Simulation summary

PBEsol predicts that KLaSn2O6 (C2/m) has a volume per atom of 19 A^3/atom.

SCAN predicts that Ca2MgH6 (P-3m1) has a volume per atom of 10 A^3/atom.

TPSS gives YNiAs (P63/mmc) a volume per atom of 18 A^3/atom.

HSE12s gives PbSe2 (I4/mcm) (at a pressure of 1.5 GPa) a volume per atom of 26 A^3/atom.

HSE06 gives RbNa2BN2 (I4/mmm) a volume per atom of 16 A^3/atom.

r²SCAN+SOC gives SrCu2Ag3 (R3m) a volume per atom of 19 A^3/atom.

MACE-MPA-0 (machine-learned potential) gives YInCO (R-3m) a volume per atom of 16 A^3/atom.

PBEsol gives TiSi (P21/m) a volume per atom of 15 A^3/atom.

SCAN+rVV10 predicts that ordered Mo0.5W0.5Ge2 (Cmmm) (at a pressure of 6 GPa) has a volume per atom of 14 A^3/atom.

Experiment gives SrO (Fm-3m) a volume of 17.18 Å³/atom (diffraction). N12 predicts that rocksalt SrO (Fm-3m) has a volume per atom of 17 A^3/atom.

PET-OMat-S (machine-learned potential) predicts that ordered Mg3Al0.5In0.5 (P4/mmm) has a volume per atom of 22 A^3/atom.

PBEsol gives MgLu2SiO6 (I4/m) a volume per atom of 10 A^3/atom.

PBEsol gives Na2LaTlI6 (R3) (at a pressure of 2 GPa) a volume per atom of 37 A^3/atom.

LDA predicts that ScAlPAs (Cm) has a volume per atom of 23 A^3/atom.

r2SCAN gives GdTeSe2O (P4/nmm) a volume per atom of 23 A^3/atom.

Measurements on MgSiP2 (I-42d) find a volume of 20.65 Å³/atom (diffraction). r2SCAN predicts that chalcopyrite MgSiP2 has a volume per atom of 21 A^3/atom.